1. WZ aluminum arsenide: LDA cell parameter a 3.982 Å, lattice parameter c 6.549 Å, ρ_calc 3.763 g/cm^3, average distance from each atom to its closest neighbor 2.442 Å [measured: AlAs (F-43m): density = 3.79 g/cm³ (298 K)]
2. Cu3NbS2Te2 (space group Cmm2): GGA-PBEsol cell parameter a 7.834 Å, cell length b 7.995 Å, lattice parameter c 5.533 Å, ρ_calc 5.778 g/cm^3, average distance from each atom to its closest neighbor 2.333 Å
3. WTa3O8 (space group Pmmm), uniaxial strain ε = -1.6% along [100]: GGA-PBE cell parameter a 2.800 Å, cell length b 7.093 Å, lattice parameter c 7.107 Å, ρ_calc 10.05 g/cm^3, average distance from each atom to its closest neighbor 2.021 Å, shortest bond length from Ta to its first coordination sphere 2.017 Å
4. ordered Mg0.5Zn0.5O (space group Pmc21): r²SCAN cell parameter a 3.265 Å, cell length b 5.614 Å, lattice parameter c 5.153 Å, ρ_calc 4.279 g/cm^3, average distance from each atom to its closest neighbor 1.965 Å, shortest bond length from Mg to its first coordination sphere 1.959 Å
5. Ni3Cu3Sn2 (space group Amm2), +1.2% biaxial strain in the (001) plane: GGA-PBEsol cell parameter a 4.297 Å, cell length b 5.418 Å, lattice parameter c 9.084 Å, ρ_calc 9.489 g/cm^3, average distance from each atom to its closest neighbor 2.543 Å, shortest bond length from Cu to its first coordination sphere 2.481 Å
6. Ta3VSe10 (space group Amm2), at a pressure of 1.5 GPa: r²SCAN cell parameter a 8.538 Å, cell length b 8.579 Å, lattice parameter c 11.71 Å, ρ_calc 5.358 g/cm^3, average distance from each atom to its closest neighbor 2.356 Å, shortest bond length from Se to its first coordination sphere 2.266 Å
7. CdCl2-type NiCl2 (space group R-3m), -4.5% biaxial strain in the (0001) plane: PBE+D3(BJ) cell parameter a 3.293 Å, lattice parameter c 17.61 Å, ρ_calc 3.903 g/cm^3, average distance from each atom to its closest neighbor 2.348 Å, shortest bond length from Ni to its first coordination sphere 2.348 Å, longest center-to-vertex distance in the Ni coordination polyhedron 2.348 Å [measured: unstrained NiCl2 (R-3m): a = 3.483, c = 17.4 Å (diffraction), density = 3.55 g/cm³]
8. ordered SnSe0.5Te0.5 (space group R-3m), at a pressure of 3 GPa: GGA-PBEsol cell parameter a 4.261 Å, lattice parameter c 20.70 Å, ρ_calc 6.797 g/cm^3, average distance from each atom to its closest neighbor 2.971 Å, shortest bond length from Te to its first coordination sphere 3.076 Å, longest center-to-vertex distance in the Te coordination polyhedron 3.076 Å
9. BC2N (space group Pmm2), (100)-plane biaxial strain: -0.75%: GGA-PBE cell parameter a 2.541 Å, cell length b 2.547 Å, lattice parameter c 3.617 Å, ρ_calc 3.464 g/cm^3, average distance from each atom to its closest neighbor 1.548 Å, shortest bond length from C to its first coordination sphere 1.527 Å
10. WMo3Te8 (space group Imm2), +1% uniaxial strain along [001]: rev-vdW-DF2 cell parameter a 3.528 Å, cell length b 28.07 Å, lattice parameter c 6.184 Å, ρ_calc 8.093 g/cm^3, average distance from each atom to its closest neighbor 2.733 Å, shortest bond length from Mo to its first coordination sphere 2.732 Å
11. Al2ScN3 (space group P3m1): GGA-PBEsol cell parameter a 3.235 Å, lattice parameter c 15.42 Å, ρ_calc 3.349 g/cm^3, average distance from each atom to its closest neighbor 1.921 Å, shortest bond length from N to its first coordination sphere 1.884 Å, longest center-to-vertex distance in the N coordination polyhedron 2.143 Å
12. Ag3Sb (space group Pm-3m), at a pressure of 15 GPa: GGA-PBEsol cell parameter a 4.054 Å, ρ_calc 11.10 g/cm^3, average distance from each atom to its closest neighbor 2.866 Å, shortest bond length from Sb to its first coordination sphere 2.866 Å, longest center-to-vertex distance in the Sb coordination polyhedron 2.866 Å, volume change -10.37 % [measured: Ag3Sb (dyscrasite, Pmm2): density = 9.712 g/cm³ (measured on natural mineral)]
13. WCrO6 (space group P21/m): rev-vdW-DF2 cell parameter a 3.896 Å, cell length b 3.621 Å, lattice parameter c 13.85 Å, ρ_calc 5.642 g/cm^3, average distance from each atom to its closest neighbor 1.728 Å, conventional unit cell angle β 90.08 °
14. CaHg2As2 (space group I4/mmm): PBE+D3(BJ) cell parameter a 4.066 Å, lattice parameter c 15.16 Å, ρ_calc 7.832 g/cm^3, average distance from each atom to its closest neighbor 2.734 Å
15. BaYbPBr (space group R3m), -1.2% uniaxial strain along [0001]: GGA-PBE cell parameter a 4.458 Å, lattice parameter c 22.28 Å, ρ_calc 5.473 g/cm^3, average distance from each atom to its closest neighbor 3.036 Å, shortest bond length from Yb to its first coordination sphere 2.899 Å, longest center-to-vertex distance in the Yb coordination polyhedron 3.219 Å
16. Ba2TaSnO6 (space group P4/mmm): GGA-PBE cell parameter a 4.189 Å, lattice parameter c 8.559 Å, ρ_calc 7.412 g/cm^3, average distance from each atom to its closest neighbor 2.229 Å
17. ordered YAlGe0.5Si0.5 (space group Amm2), at a pressure of 4 GPa: GGA-PBEsol cell parameter a 5.617 Å, cell length b 3.958 Å, lattice parameter c 10.11 Å, ρ_calc 4.913 g/cm^3, average distance from each atom to its closest neighbor 2.705 Å, shortest bond length from Ge to its first coordination sphere 2.661 Å
18. ordered Ge0.25Si0.75O2 (space group Cmmm), uniaxial strain ε = -1.5% along [010]: GGA-PBE cell parameter a 6.036 Å, cell length b 6.007 Å, lattice parameter c 5.524 Å, ρ_calc 4.724 g/cm^3, average distance from each atom to its closest neighbor 1.793 Å, shortest bond length from Si to its first coordination sphere 1.779 Å
19. Cu3AsP2Cl2 (space group Fmm2): GGA-PBE cell parameter a 6.682 Å, cell length b 8.060 Å, lattice parameter c 12.35 Å, ρ_calc 3.978 g/cm^3, average distance from each atom to its closest neighbor 2.315 Å, shortest bond length from As to its first coordination sphere 2.293 Å
20. Sc2InGa3N6 (space group Pm), -0.75% biaxial strain in the (010) plane: GGA-PBEsol cell parameter a 5.325 Å, cell length b 3.127 Å, lattice parameter c 7.534 Å, ρ_calc 6.591 g/cm^3, average distance from each atom to its closest neighbor 2.126 Å, shortest bond length from Sc to its first coordination sphere 2.179 Å
21. NaMnH3 (space group Pm-3m), (111)-plane biaxial strain: +0.75%: GGA-PBEsol (remark: not the ground state) cell parameter a 3.706 Å, ρ_calc 2.641 g/cm^3, average distance from each atom to its closest neighbor 2.005 Å, shortest bond length from H to its first coordination sphere 1.853 Å, longest center-to-vertex distance in the H coordination polyhedron 1.853 Å, lattice strain perpendicular to the (111) planes -0.421 %
22. PbSiC2 (space group P63mc): GGA-PBEsol cell parameter a 3.386 Å, lattice parameter c 11.24 Å, ρ_calc 7.715 g/cm^3, average distance from each atom to its closest neighbor 1.970 Å
23. Zn2AsI (space group P-6m2), at 2 GPa: GGA-PBEsol cell parameter a 3.838 Å, lattice parameter c 6.585 Å, ρ_calc 6.573 g/cm^3, average distance from each atom to its closest neighbor 2.669 Å, shortest bond length from I to its first coordination sphere 2.990 Å, longest center-to-vertex distance in the I coordination polyhedron 2.990 Å
24. PtSn4 (space group Ccce), +0.75% biaxial strain in the (001) plane: LDA cell parameter a 6.425 Å, cell length b 11.37 Å, lattice parameter c 6.332 Å, ρ_calc 9.617 g/cm^3, average distance from each atom to its closest neighbor 2.775 Å, shortest bond length from Pt to its first coordination sphere 2.775 Å [measured: PtSn4 (Ccce): a = 6.404, b = 11.309, c = 6.365 Å (single crystal, 100 K, single-crystal X-ray diffraction, on the paper's own axes)]